In experiments on CaRuO3 (Pnma), the band gap is 0 eV (a metal, no gap). We ran HSE06 on rhombohedral CaRuO3 in R-3c and found that its calculated bandgap energy is 0.00 eV.
We ran HSE06 on orthorhombic BaLuCuS3 in Cmcm and found that its calculated bandgap energy is 2.07 eV.
When monoclinic Na3SiO3(OH)·H2O in P21/c is calculated with r2SCAN, the calculated bandgap energy is 4.66 eV.
We ran HSE06 on rhombohedral GaSnBiTe in R3m and found that its calculated bandgap energy is 0.16 eV.
We ran r2SCAN on Ba3InIr2O9 in P63/mmc and found that its calculated bandgap energy is 0.00 eV.
When tetragonal Ba2Pd3InGa4 in P-4m2 is calculated with r2SCAN, the calculated bandgap energy is 0.00 eV.
When tetragonal InGeMoO6 in P42nm is calculated with HSE06, the calculated bandgap energy is 2.35 eV.
We ran r2SCAN on tetragonal La2Ir3CuSn4 in P-4m2 and found that its calculated bandgap energy is 0.00 eV.
When Rb2(O2)Br2 in P-3m1 is calculated with HSE06, the calculated bandgap energy is 3.18 eV.
We ran r2SCAN on Pd6As in P4/mmm and found that its calculated bandgap energy is 0.00 eV.
When SmCrB4 in Pbam is calculated with HSE06 (remark: 4f levels left out), the calculated bandgap energy is 0.00 eV.
We ran HSE06 on monoclinic LaY2ScAs4 in P2/m and found that its calculated bandgap energy is 0.00 eV.